First-principles data

optB88-vdW run on tetragonal magnesium fluoride (remark: doubtful: the differences between the cells may be largely numerical noise or rounding) finished: lowest optical phonon at the zone centre (negative if imaginary) = 64.49 cm⁻¹
GGA-PBEsol run on hexagonal delafossite YCuO2 finished: calculated band gap = 2.66 eV; vs experimental value: YCuO2 (phase not stated): optical gap = 3.5 eV
TASK run on orthorhombic barium disilicide, +3.6% (100) biaxial strain finished: calculated band gap = 1.46 eV; vs experimental value: unstrained BaSi2 (Pnma): band gap = 1.24 eV (diffuse reflectance)
GGA-PBEsol run on orthorhombic In2SnSe (Pmm2) finished: calculated band gap = 0.00 eV
r²SCAN run on monoclinic C16H6Cl2N4 (P2_1/c) finished: calculated smallest direct gap = 1.794 eV
GGA-PBEsol run on tetragonal Rb4HfS4 (I-42m) finished: volume = 43.9 Å³/atom
GGA-PBEsol run on tetragonal Ni2GeSi (P4/nmm), -3% (001) biaxial strain finished: lattice constant c = 9.774 Å, density = 7.779 g/cm³, mean distance to the nearest neighbour = 2.349 Å, shortest distance from Ge to its first shell of neighbours = 2.382 Å, longest distance from Ge to its first shell of neighbours = 2.760 Å, strain normal to the (001) plane = 2.500 %
SevenNet-l3i5 (machine-learned potential) run on rhombohedral Lu2NO (R-3m) finished: elastic constant C44 = 94.11 GPa, Poisson's ratio (Hill average) = 0.279, longitudinal speed of sound in a polycrystal = 5.028 km/s, transverse speed of sound in a polycrystal = 2.783 km/s, elastic Debye temperature = 393.1 K